PBEsol+U+SOC gives CoCrO6Sc2 [R-3] a net magnetization of 0.30 Bohr magnetons per atom. DFT (LDA) gives Co3Rh2 [I4/mmm] (at p = 6 GPa) a net magnetization of 0.91 Bohr magnetons per atom. DFT (PBEsol) predicts that CsF5FrMn [Pmmm] (with the lattice vectors of FrRbMnF5) has a net magnetization of 0.00 Bohr magnetons per atom. HSE12 predicts that Cs3RbIr2Cl2Br10 [Pmm2] (at 2 GPa) (remark: doubtful: the run may have ended in a false, metastable or unconverged electronic or spin state) has a net magnetization of 0.00 Bohr magnetons per atom. As measured, unstrained Fe0.5Ni0.5 (alloy, Fm-3m) has a saturation moment per atom of 1.69 μB (experimental value quoted from Swartzendruber et al.). r²SCAN+SOC gives L10 FeNi (under +2.25% shear between [001] and [110]) a net magnetization of 1.72 Bohr magnetons per atom. DFT (LDA) predicts that CrPPt5 [P4/mmm] (magnetic configuration: parallel) has a net magnetization of 0.46 Bohr magnetons per atom. DFT (r2SCAN) gives RhSbTa5V [Pmm2] a net magnetization of 0.20 Bohr magnetons per atom. WC predicts that O6RuSr3 [C2/m] (uniaxial [100] strain of -1%) has a net magnetization of 0.20 Bohr magnetons per atom. DFT (PBEsol) gives Zr3Fe8Zn [R3m] (spins alternating (11-20) planes) a net magnetization of 0.03 Bohr magnetons per atom. DFT (r2SCAN) gives FeHfMnRh [F-43m] a net magnetization of 1.35 Bohr magnetons per atom. DFT (PBEsol) predicts that Fe2MnZn3 [Cmmm] has a net magnetization of 1.19 Bohr magnetons per atom. optB88-vdW+U predicts that C8H12Cl4N4O2V2 [P-1] has a net magnetization of 0.06 Bohr magnetons per atom. DFT (LDA) predicts that CdCl2-type Cl2Co has a net magnetization of 1.00 Bohr magnetons per atom. DFT (PBEsol) predicts that CoGaB2O6 [R-3] (spins ferromagnetic) has a net magnetization of 0.40 Bohr magnetons per atom. MS0 predicts that Ag2CoSc3 [P4/mmm] has a net magnetization of 0.10 Bohr magnetons per atom. DFT (PBEsol) predicts that Co2Fe5Ni5 [C2/m] (under +3.38% shear between [010] and [001]) has a net magnetization of 1.60 Bohr magnetons per atom. DFT (LDA) predicts that Au3CoNi4 [Cmmm] has a net magnetization of 0.47 Bohr magnetons per atom. DFT (r2SCAN) predicts that Fe6Si3N2 [R-3m] (at 6 GPa) (remark: doubtful) has a net magnetization of 0.55 Bohr magnetons per atom. DFT (PBEsol) gives CoTa [Pm-3m] (remark: not the ground state) a net magnetization of 0.79 Bohr magnetons per atom. SOGGA predicts that MgFeCl6 [R-3] (spins ferromagnetic) has a net magnetization of 0.25 Bohr magnetons per atom. DFT (LDA) predicts that CrCsO6S [P312] (UUD spin structure) has a net magnetization of 0.04 Bohr magnetons per atom. DFT (PBEsol) predicts that Cl2Cr2OTe [Pmmn] (at p = 1 GPa) has a net magnetization of 1.08 Bohr magnetons per atom. DFT (PBEsol) predicts that GaHf3MnSb2Zr2 [Amm2] (magnetic moments reversed on every other (100) plane) has a net magnetization of 0.00 Bohr magnetons per atom. rev-vdW-DF2 predicts that Ir6MnMo [P-6m2] (UUD spin structure) has a net magnetization of 0.12 Bohr magnetons per atom.